[DFT-r2SCAN] Ba4Ir2O9 (P-3m1, trigonal) (remark: the magnetic order is undecided): largest site-resolved magnetic moment = 0.80 Bohr magnetons, volume magnetization μ_0M = 0.20 T, unsigned degree of spin polarisation at E_F = 100 %, energy of the lowest non-ferromagnetic order relative to the ferromagnetic state = 2 meV per magnetic atom
[DFT-r2SCAN] Ba3CrS5 (P6_3/mcm, hexagonal): formation energy from the elements = -1.9 eV atom⁻¹
[HSE06 fit to orders] kosmochlor (NaCrSi2O6), transition: either: T_ord^MFA (HSE06 total-energy mapping) = 3.0 K, HSE06 Weiss constant from a fit to ordered spin states = 3 K, magnon bandwidth from HSE06 energy mapping = 1 meV; vs measured: Curie-Weiss temperature -0.25 K (from the magnetic susceptibility, on a polycrystal)
[r2SCAN+DMFT at 600 K with a fixed double counting, paramagnetic] Li2V6O13 (C2/m, monoclinic), double counting: fixed, bands: r2scan, kelvin: 600: theoretical paramagnetic-phase band gap from dynamical mean-field theory = 0.0 eV, DMFT long-time local moment along one axis in the paramagnetic state, maximum over sites = 1.22 Bohr magnetons, maximum instantaneous local moment along a single axis (DMFT) = 1.77 Bohr magnetons
[DFT-r2SCAN] C54 TiSi2 (Fddd), (131) surface: work function = 4.1 eV; vs measured: TiSi2 (Fddd): work function 3.95 eV
[DFT-r2SCAN] ordered FeGa0.2Al0.8 (P4/mmm, tetragonal), no spin: formation energy from the elements = 0.0 eV atom⁻¹
[DFT-r2SCAN] HoMnSi (Pnma, orthorhombic): formation energy from the elements = -0.7 eV atom⁻¹
[AMSET (on r2SCAN's bands)] Ge4Se3S (P-1): electron drift mobility in the PV cell = 208.1 cm² V⁻¹ s⁻¹, hole mobility (μ_h) of the cell's absorber = 31.0 cm² V⁻¹ s⁻¹